Ba2 O6 Sn1 Zr1 [P4/mmm, tetragonal], +1% axial strain in the [100] direction | rSCAN | harmonic average of the effective mass of holes over crystal directions 1.385 m₀ | strain-induced change in total energy 1.059 meV/atom | uniaxial normal stress (compression negative) 2.587 GPa
Ba2TiReO6 [Fm-3m] | MACE-MPA-0 (machine-learned potential) | G_VRH 76.52 GPa | VRH Young's modulus 198.4 GPa | single-crystal elastic constant C11 265.2 GPa | single-crystal elastic constant C12 111.3 GPa | single-crystal elastic constant C44 76.25 GPa | Poisson's ratio (Voigt–Reuss–Hill average) 0.297
YScTa2O8 [P2], +0.5% biaxial strain in the (001) plane | GW (G0W0 from PBE) | calculated band gap Eg 5.9 eV
hafnium germanate [P-4m2, tetragonal] | HSE06@PBE | calculated smallest valence-to-conduction band gap at the same k-point 2.409 eV
gamma-CuBr [F-43m], +1% uniaxial strain along [111] | PET-OMAD-S (machine-learned potential) | V/N 22 Å³ per atom; vs observed: unstrained CuBr (F-43m): volume = 23.03 Å³/atom (diffraction)
rutile titanium(IV) oxide | HSEsol | calculated smallest valence-to-conduction band gap at the same k-point 3.355 eV; vs observed: smallest direct gap = 3.2 eV (rutile)
Ag1 Ga1 Y2 [P4/mmm, tetragonal], at a pressure of 1.5 GPa | PBE | V/N 23 Å³ per atom
BNT [P4mm, tetragonal] | PBE (remark: doubtful) | harmonic average of the effective mass of holes over crystal directions 1.534 m₀
strontium aluminum niobate [P4/mmm, tetragonal] | PBEsol+U (remark: doubtful) | harmonic average of the effective mass of holes over crystal directions 1.510 m₀
As2 Ti1 W1 [Imm2, orthorhombic], under biaxial strain of +0.5% in the (010) plane | PET-OMat-S (machine-learned potential) | lowest optical-branch frequency at the BZ center (negative for an imaginary mode) 137.5 1/cm
Ag1 In1 Sn1 [Amm2, orthorhombic] | PBEsol | calculated band gap Eg 0.0 eV
CuAu-ordered GaAlAs2 [P-4m2] | HSE06@PBE | calculated band gap Eg 1.6 eV
ordered In0.5Ga0.5P0.75Sb0.25 [Cmm2, orthorhombic], Ima2 configuration | PBE (remark: doubtful: it includes the strain energy of another functional's geometry) | ΔEf -0.2 eV atom⁻¹
Mo3 Nb1 [Cmmm, orthorhombic], -1% axial strain in the [010] direction | PBEsol | V/N 16 Å³ per atom
Cd3 Se1 Te2 [P3m1, trigonal] | GW (G0W0 from PBE) | calculated smallest valence-to-conduction band gap at the same k-point 0.985 eV
Al2 Ni1 Ta1 [I-4m2, tetragonal], +3% axial strain in the [110] direction | PBE | V/N 15 Å³ per atom
ordered Si0.5Sn0.5 [P63mc, hexagonal] | GFN1-xTB (tight binding) | V/N 28 Å³ per atom
rock-salt lanthanum monoarsenide, under biaxial strain of -1% in the (001) plane | PBEsol+SOC | calculated band gap Eg 0.0 eV
Zr8FeCo3 [C222] | PBE | maximum spin magnetic moment on a single atom 0.000 Bohr magnetons
cubic indium mononitride | PW91 | Vickers hardness (empirical model) 7.994 GPa | isotropic aggregate VP 5.388 km/s | isotropic aggregate VS 2.810 km/s | θD from elastic constants 371.8 K; vs observed: InN (P63mc): nanoindentation hardness = 8.8 GPa (295 K, nanoindentation on the basal faces), Debye temperature = 660 K (298 K)
zinc germanium dinitride [R3m, rhombohedral] | PET-OMAD-S (machine-learned potential) | bulk elastic modulus 158 GPa
spinel ZnGa2O4 [Fd-3m] | GFN1-xTB (tight binding) | V/N 12 Å³ per atom
KNbO3 [P4mm], +0.8% uniaxial strain along [100] | r²SCAN+D3(BJ) | lowest optical-branch frequency at the BZ center (negative for an imaginary mode) -178.8 1/cm | average electronic part of the relative permittivity 5.190 | long-wavelength refractive index n∞ averaged over polarisation directions 2.278; vs observed: unstrained KNbO3 (Amm2): electronic permittivity = 4.69, refractive index = 2.3
CdSnZn2O4 [C2/m] | SevenNet-l3i5 (machine-learned potential) (remark: without LO-TO splitting) | highest Γ-point phonon frequency 444 1/cm